DFT results

With r²SCAN, we obtain for cubic cobalt palladium arsenide Co7Pd24As (Pm-3m, No. 221) a mean atomic volume of 14.3 A^3/atom.
Calculations on Ba3Rh(CN)3 (P63/m) with r²SCAN yield a mean atomic volume of 21.6 A^3/atom.
With HSE06, we obtain for orthorhombic lanthanum indium oxide La3InO6 (Cmc21, No. 36) a calculated smallest direct band-gap energy Eg,dir of 4.41 eV and a calculated Eg (with SOC) of 4.24 eV.
Calculations on Sr3Ta4O12F2 (R-3m) with r²SCAN yield a mean atomic volume of 14.0 A^3/atom.
With r²SCAN, we obtain for monoclinic Fe5Al intermetallic (C2/m, No. 12) a mean atomic volume of 12.0 A^3/atom.
Calculations on monoclinic SnGeO4 (P2/c, No. 13) with HSE06 yield a mean atomic volume of 10.4 A^3/atom.
With r²SCAN, we obtain for triclinic Ba3Ge2B6O16 (P-1, No. 2) a net magnetization of 0.00 μB/atom.
Calculations on hexagonal MnSn intermetallic (P6/mmm, No. 191) with r²SCAN yield a G of 48 GPa and an E-modulus of 115 GPa.
Calculations on a copper atom occupying a gallium lattice site in tetragonal strontium gallium oxide Sr3Ga2O6 (I4/mmm, No. 139) with r2SCAN, against HSE06's band edges yield a donor energy level below the bottom of the conduction band of 2.18 eV, a defect acceptor level above the valence band edge of 1.31 eV and a depth ΔE of the deepest defect level from the closer of Ec and Ev of 1.31 eV.
Calculations on tetragonal Sn16Zn15BSb32 (P-4, No. 81) with PBEsol yield a G of 22 GPa and an E-modulus of 57 GPa.
Calculations on a tetragonal Zn7HgAg16Si8Se32(101) slab (I-4, No. 82) with r²SCAN yield a γ_surf of 0.30 J/m².
With r²SCAN, we obtain for an orthorhombic thulium vanadium germanide Tm2V3Ge4(010) slab (Pnma, No. 62) (remark: on (010), N next to Tm and V, H to V) a dissociation barrier of adsorbed NH3 (r2SCAN) of 0.83 eV and a DFT-r2SCAN transition-state energy for bond cleavage in NH3 of -0.385 eV.
Calculations on a monoclinic TlSb15Br48(021) slab (Cm, No. 8) with r2SCAN+rVV10 yield a γ_surf of 0.17 J/m².
With r²SCAN, we obtain for an orthorhombic titanium nitride Ti4N(010) slab (Pmna, No. 53) (remark: on (010), with the saddle 1.07 eV below the gas) an activation barrier Ea for dissociative adsorption of H2O(g) calculated with the r2SCAN functional of 0.00 eV.
With r²SCAN, we obtain for monoclinic lithium lanthanum oxide LiLaO2 (P21/c, No. 14) a G of 53 GPa and an E-modulus of 136 GPa.
Calculations on monoclinic iron nickel zinc antimonide Fe5Ni2ZnSb16 (P2/m, No. 10) with r²SCAN yield a highest magnetic moment on any atom of 2.10 μB, a μ0M of 0.00 T, an absolute spin polarisation at the Fermi level of 0.00 % and an E(lowest non-FM order) − E(FM) of -25 meV per magnetic atom.
Calculations on NiGa2O4 (Imma) with r2SCAN+U yield a G of 94 GPa and an E-modulus of 245 GPa.
With rev-vdW-DF2, we obtain for trigonal zirconium molybdenum oxide ZrMo2O8 (P-3m1, No. 164) a net magnetization of 0.00 μB/atom.
Calculations on zinc blende GeSi (face: (1 1 0)) with a search for surface states (r2SCAN) yield a calculated combined extension of occupied and unoccupied surface states into the gap of 0.78 eV.
With r²SCAN, we obtain for an orthorhombic tungsten silicide W2Si(100) slab (Fddd, No. 70) a vacuum work function of 4.53 eV.
With r2SCAN+rVV10, we obtain for Ho6OsO12 (R-3) (remark: 4f moments left out; the magnetic order is undecided) a highest magnetic moment on any atom of 0.91 μB, a μ0M of 0.09 T and an E(lowest non-FM order) − E(FM) of -1 meV per magnetic atom.
With r²SCAN, we obtain for trigonal samarium oxide Sm2O3 (P-3m1, No. 164) a ΔEf of -3.71 eV atom⁻¹. In experiments on Sm2O3 (C), the formation enthalpy is -1827.5 kJ/mol, or -3.7882 eV/atom (298 K).
With r²SCAN, we obtain for NaAl(AsO4)F (C2/c) a net magnetization of 0.00 μB/atom.
With r2SCAN+rVV10, we obtain for monoclinic MoSbOF9 (P21/c, No. 14) a net magnetization of 0.00 μB/atom.
With r²SCAN, we obtain for tetragonal SrLa4Sn15 intermetallic (P4/mmm, No. 123) (treated as non-magnetic) a ΔEf of -0.52 eV atom⁻¹.
Calculations on an orthorhombic hafnium zirconium nitride HfZr3N(010) slab (Pmn21, No. 31) with the study of a molecule's splitting in DFT (r2SCAN, on a path from the gas that only a learned potential relaxed) (remark: on (010)) yield an activation barrier Ea for dissociative adsorption of H2(g) calculated with the r2SCAN functional of 0 eV.
Calculations on a L10 AgPd(001) slab with r²SCAN yield a γ_surf of 1.41 J/m².
With r2SCAN+rVV10, we obtain for tetragonal Sc4TiCo5 intermetallic (P4/mmm, No. 123) a bulk elastic modulus of 115 GPa.
Calculations on eta2-CuAl (C2/m) with r²SCAN yield a G of 79 GPa and an E-modulus of 196 GPa. In the lab, it shows a Young's modulus of 155 GPa.
Calculations on orthorhombic potassium titanium niobium oxide KTi3NbO9 (Pmn21, No. 31) with HSE06 yield a calculated smallest direct band-gap energy Eg,dir of 4.37 eV and a calculated Eg (with SOC) of 4.16 eV.
With G0W0 with spin-orbit coupling, we obtain for CuAu-ordered AlGaAs2 a calculated E_gap of 2.03 eV.
Calculations on a double perovskite Ca3TeO6(001) slab with HSE06, as a correction to r2SCAN+rVV10 (remark: from the mean of two faces 1.0 eV apart; about 1.6 eV less on a face of like energy) yield an ionisation energy (IE) of the most stable crystal face calculated with HSE06 of 6.57 eV and a depth of the HSE06 conduction band minimum below the vacuum level of 0.78 eV.